With GFN1-xTB (tight binding), we obtain for TaW$_3$S$_4$Se$_4$ (space group P3m1, No. 156) (+1.6% (0001) biaxial strain) a volume per atom of 18.2 Å³ per atom.
Calculations on GaAl5P3As3 (space group P3m1) with DFT-PBEsol yield a ΔH$_f$ of -0.47 eV per atom.
With CHGNet 0.3.0 (machine-learned potential), we obtain for AuCa$_2$As (space group Fm-3m, No. 225) (+3% (110) biaxial strain, out-of-plane dimension fixed) a strain energy per atom of 11.37 meV/atom and an average in-plane stress (σ$_{xx}$ + σ$_{yy}$)/2 (tensile > 0) of 2.298 GPa.
With DFT-PBEsol, we obtain for cubic potassium antimonide a volume per atom of 37.0 Å³ per atom. Measurements on it find a volume of 38.29 Å³/atom (diffraction).
Calculations on NiAgCuAl (space group F-43m) with EAM (force field) yield a wavenumber of the lowest-lying optical phonon at the Brillouin zone centre (negative if imaginary) of 140.6 cm-1.
With rSCAN, we obtain for Ti$_3$ZrSi$_4$ (space group Pm, No. 6) a density of states within about 0.2 eV of the Fermi energy of 0.276 states/eV per atom.
With r²SCAN+rVV10, we obtain for brucite (H$_2$MgO$_2$) an elastic modulus C$_{33}$ of 79.71 GPa, an elastic modulus C$_{44}$ of 31.99 GPa and a Poisson's ratio (Voigt–Reuss–Hill average) of 0.200. As measured, it has a C33 of 46.3 GPa (brucite, trigonal, single crystal, 300 K, Brillouin scattering) and a C44 of 21.7 GPa (brucite, trigonal, single crystal, 300 K, Brillouin scattering).
Calculations on titanium(IV) chloride (space group P2/c, No. 13) (lattice fixed to that of HfCl$_4$) with optB88-vdW (remark: doubtful) yield an electron effective mass of 5.09 m_e.
With DFT-PBE, we obtain for Hf$_3$P$_2$Se$_2$S (space group Amm2, No. 38) (at 3 gigapascals) a lattice constant a of 3.481 Å, a lattice parameter b of 12.49 Å, a unit cell dimension c of 7.267 Å, a mass density of 8.280 g/cc, a ⟨d$_{NN}$⟩ of 2.572 Å and a shortest center-to-vertex distance in the Se coordination polyhedron of 2.574 Å.
With DFT-PBE, we obtain for a 2D sheet of GaIn$_3$S$_4$ (lattice fixed to that of In$_3$GaSe$_4$) a calculated E$_g$ (direct) of 1.155 eV.
Calculations on TiZrSr$_2$O$_6$ (space group Fm-3m, No. 225) with HSEsol yield a calculated band gap E$_g$ of 3.81 eV.
With DFT-PBE, we obtain for La$_2$KRbSe$_4$ (space group C2/m, No. 12) a m$_h$* (harmonic average over directions) of 0.636 m_e.
Calculations on TiHfSr$_2$O$_6$ (space group Amm2, No. 38) (-1.6% (010) biaxial strain) with SevenNet-0 (machine-learned potential) yield a volume per atom of 13.2 Å³ per atom.
Calculations on HfZrI8 (space group P2) with PET-MAD-S 1.6+D3(BJ) (machine-learned potential) yield a Voigt–Reuss–Hill shear modulus of 8.06 GPa, a Young's modulus (Voigt–Reuss–Hill average) of 19.70 GPa and a Poisson's ratio (Voigt–Reuss–Hill average) of 0.222.
Calculations on Ti$_2$Ni (space group Fm-3m, No. 225) with DFT-PBE yield a wavenumber of the lowest-lying optical phonon at the Brillouin zone centre (negative if imaginary) of 218.6 cm-1.
Calculations on Ni$_4$GeSi (space group Pmmn, No. 59) with DFT (r2SCAN) (remark: doubtful: it includes the strain energy of another functional's geometry) yield a ΔH$_f$ of -0.36 eV per atom.